revPBE+D3 gives spinel CdCr₂S₄ (space group #227) (remark: D3 may have made this false; of the electrons alone, at long wavelengths) a refractive index of 3.17 and a birefringence of 0.000. In the lab, it shows a refractive index of 2.84 (spinel, at 10000 nm, 298 K, ellipsometry).

PBEsol gives tetragonal KO₂ a formation energy of -0.91 eV per atom. Measurements on it find a formation enthalpy of -283 kJ/mol (298 K).

r2SCAN predicts that antifluorite Mg₂Si has an elastic constant C33 of 130 GPa, an elastic constant C44 of 51.0 GPa and an elastic constant C66 of 51.0 GPa. Experimentally, it has a C44 of 46.4 GPa (single crystal, 298 K, adiabatic).

HSE06+D3 predicts that triclinic ZnMoO₄ (remark: D3 may have made this false) has an electronic permittivity of 3.32.

rVV10 gives wadeite-type K₂Si₄O₉ a lattice constant a of 6.655 Å and a lattice constant c of 9.629 Å. As measured, K2Si4O9 (P63/m) has a = 6.612, c = 9.51 Å (high-pressure phase K2SiSi3O9).

BEEF-vdW predicts that InI (space group #63) has a lattice constant a of 4.915 Å, a lattice constant b of 13.473 Å and a lattice constant c of 5.110 Å. Experiment gives it a = 4.763, b = 12.781, c = 4.909 Å (diffraction, on the paper's own axes).

PBEsol gives Ga₄SnS₇ (space group #7) a lattice constant a of 7.239 Å, a lattice constant b of 6.356 Å, a lattice constant c of 12.414 Å and a cell angle β of 106.67 degrees. In the lab, it shows a = 7.269, b = 6.361, c = 12.408 Å (293 K, X-ray diffraction, on the paper's own axes).

r²SCAN+D3 predicts that rhombohedral CsGeBr₃ (space group #160) has a calculated least direct gap of 1.32 eV.

r²SCAN+rVV10 gives rocksalt NaI a cohesive energy of 2.77 eV per atom. Experiment gives NaI (Fm-3m) a cohesive energy of 518 kJ/mol (heats of formation).

r²SCANh predicts that Ni₂SiO₄ (space group #227) has a calculated least direct gap of 4.35 eV.

HSE06 predicts that K₃B₆O₁₀Cl (space group #160) has a calculated band gap of 6.91 eV.

revPBE gives MgO a static dielectric constant of 11.8. As measured, MgO (Fm-3m) has a static permittivity of 9.6 (298 K).

BEEF-vdW gives HoRh (space group Pm-3m) a lattice constant a of 3.422 Å. In the lab, it shows a = 3.387 Å (CsCl type).

r2SCAN gives RbBiGeS₄ (space group #14) a formation energy of -0.76 eV per atom.

HSE06, corrected for spin-orbit coupling gives marcasite-type CrSb₂ a calculated band gap of 0.00 eV. Experimentally, CrSb2 (Pnnm) has a band gap of 0.16 eV (marcasite/loellingite type, 300 to 550 K, thermal gap, from slope Eg/2kT, resistivity vs temperature).

LDA gives EuIrGe₃ (space group #107) a volume of 18.8 Å³ per atom.